Simulation summary

In the lab, SrO2 (I4/mmm) shows a volume of 13.76 Å³/atom (diffraction). We ran r2SCAN on tetragonal strontium peroxide (space group I4/mmm) and found that its volume is 13.9 Å³ per atom.
We ran r2SCAN+rVV10 on HoB3O6 (space group R-3) (remark: 4f moments left out) and found that its magnetic moment is 0.00 μB per atom.
We ran PBEsol on hexagonal LiSc₂GaH₂ (space group P6₃/mmc) and found that its formation energy is -0.35 eV per atom.
We ran r2SCAN+rVV10 on triclinic Ag₃As₂ (space group P-1) and found that its volume is 18.9 Å³ per atom.